{"formula": "orthorhombic Mn₂CoNi", "sg": "Pmmm", "case": "+1.5% biaxial strain in the (100) plane", "xc": "DFT (PBE)", "mean atomic volume [Å3/atom]": 11.5}
{"formula": "tetragonal Nb₂CN", "sg": "P4/mmm", "xc": "SevenNet-0 (machine-learned potential)", "mean atomic volume [Å3/atom]": 11.2}
{"formula": "monoclinic Mn₃NiCu₂Al₆", "sg": "P2/m", "xc": "DFT (PBE)", "mean atomic volume [Å3/atom]": 13.0}
{"formula": "rutile (titanium dioxide)", "case": "+1.5% biaxial strain in the (001) plane", "xc": "GFN1-xTB (tight binding)", "mean atomic volume [Å3/atom]": 9.5, "experiment": "unstrained TiO2 (P42/mnm): volume 10.39 Å³/atom (diffraction)"}
{"formula": "rutile niobium dioxide", "sg": "P4₂/mnm", "xc": "DFT (PBEsol)", "mean atomic volume [Å3/atom]": 11.6, "experiment": "NbO2 (I41/a): volume 11.72 Å³/atom (diffraction)"}
{"formula": "CuAgAl2Se4", "sg": "I-4", "case": "-1% biaxial strain in the (001) plane", "xc": "MACE-MPA-0+D3(BJ) (machine-learned potential)", "mean atomic volume [Å3/atom]": 22.7}
{"formula": "Pb3ZrTi2O9", "sg": "Pm", "case": "-1% uniaxial strain along [010]", "xc": "DFT (PBEsol)", "mean atomic volume [Å3/atom]": 13.2}
{"formula": "orthorhombic MgMoO₄ (magnesium molybdate)", "sg": "Cmcm", "xc": "PBEsol+U", "mean atomic volume [Å3/atom]": 13.2, "experiment": "MgMoO4 (C2/m): volume 13.23 Å³/atom (293 K, diffraction)"}
{"formula": "orthorhombic EuBiO₂Cl", "sg": "Cmcm", "xc": "PBE+U", "mean atomic volume [Å3/atom]": 20.7}
{"formula": "tetragonal CaMnBi₂", "sg": "P4/nmm", "case": "+3.6% biaxial strain in the (100) plane", "xc": "DFT (PBEsol)", "mean atomic volume [Å3/atom]": 27.2, "experiment": "unstrained CaMnBi2 (P4/nmm): volume 28.05 Å³/atom (diffraction)"}
{"formula": "rhombohedral YGa₄N₅", "sg": "R3̄m", "xc": "DFT (PBEsol)", "mean atomic volume [Å3/atom]": 10.4}
{"formula": "monoclinic KCoVF₆", "sg": "C2/c", "xc": "PBE+U", "mean atomic volume [Å3/atom]": 16.2}
{"formula": "hexagonal Sc₂InGaS₆", "sg": "P6̄m2", "xc": "MACE-MPA-0 (machine-learned potential)", "mean atomic volume [Å3/atom]": 22.3}
{"formula": "hexagonal WMoS₂Se₂", "sg": "P6̄m2", "case": "+0.5% biaxial strain in the (0001) plane", "xc": "GFN1-xTB (tight binding)", "mean atomic volume [Å3/atom]": 18.4}
{"formula": "hexagonal NbGeC₂", "sg": "P6₃mc", "case": "at 6 GPa", "xc": "PET-OMAD-S (machine-learned potential)", "mean atomic volume [Å3/atom]": 12.7}
{"formula": "SnGe2Si3N8", "sg": "Pm", "xc": "MACE-MPA-0 (machine-learned potential)", "mean atomic volume [Å3/atom]": 12.2}
{"formula": "trigonal Sn₂Si", "sg": "P3m1", "xc": "PET-OMat-S (machine-learned potential)", "mean atomic volume [Å3/atom]": 30.8}
{"formula": "La4Mn3FeSi4", "sg": "Pmm2", "case": "-3% biaxial strain in the (001) plane", "xc": "DFT (PBEsol)", "mean atomic volume [Å3/atom]": 19.4}
{"formula": "Pb3CdSn2S6", "sg": "Cmmm", "case": "-1.5% biaxial strain in the (100) plane", "xc": "DFT (PBEsol)", "mean atomic volume [Å3/atom]": 23.5}
{"formula": "tetragonal Cu₂Mn₂AsSb", "sg": "P4mm", "xc": "DFT (PBEsol)", "mean atomic volume [Å3/atom]": 14.9}
{"formula": "Hg2SSe", "sg": "P3m1", "case": "-1.2% biaxial strain in the (0001) plane", "xc": "DFT (PBE)", "mean atomic volume [Å3/atom]": 28.3}
{"formula": "TiSiO4", "sg": "Cmmm", "xc": "MACE-MPA-0 (machine-learned potential)", "mean atomic volume [Å3/atom]": 9.3}
{"formula": "cubic ZrCo₂", "sg": "Fd3̄m", "xc": "AM05", "mean atomic volume [Å3/atom]": 13.1, "experiment": "volume 13.89 Å³/atom (diffraction)"}
{"formula": "trigonal MoSSe", "sg": "P3̄m1", "xc": "PET-MAD-S 1.6+D3(BJ) (machine-learned potential)", "mean atomic volume [Å3/atom]": 19.2}
{"formula": "trigonal Al₂PSb", "sg": "P3m1", "case": "-1% uniaxial strain along [11-20]", "xc": "PET-OMAD-S+D3(BJ) (machine-learned potential)", "mean atomic volume [Å3/atom]": 23.6}
{"formula": "rhombohedral Co₃NiSi₈", "sg": "R3̄m", "case": "+0.5% uniaxial strain along [11-20]", "xc": "GFN1-xTB (tight binding)", "mean atomic volume [Å3/atom]": 13.9}
{"formula": "tetragonal ScIn₂AlN₄", "sg": "P4mm", "case": "+0.8% uniaxial strain along [110]", "xc": "PET-OMAD-S (machine-learned potential)", "mean atomic volume [Å3/atom]": 11.4}
{"formula": "trigonal NaCaLaBr₆", "sg": "P312", "xc": "AM05", "mean atomic volume [Å3/atom]": 33.0}
{"formula": "monoclinic MgZnGe₂O₄", "sg": "Pm", "case": "Pm order with 50% unlike pairs", "xc": "DFT (PBEsol)", "mean atomic volume [Å3/atom]": 13.9}
{"formula": "orthorhombic CoAuSn₈", "sg": "C222", "xc": "DFT (PBE)", "mean atomic volume [Å3/atom]": 24.5}
{"formula": "orthorhombic Sc₂InN₃", "sg": "Immm", "xc": "MACE-MPA-0 (machine-learned potential)", "mean atomic volume [Å3/atom]": 11.9}
{"formula": "orthorhombic CoFePt₂Ni₄", "sg": "Pmmm", "case": "-1.6% biaxial strain in the (001) plane", "xc": "MACE-MPA-0 (machine-learned potential)", "mean atomic volume [Å3/atom]": 12.3}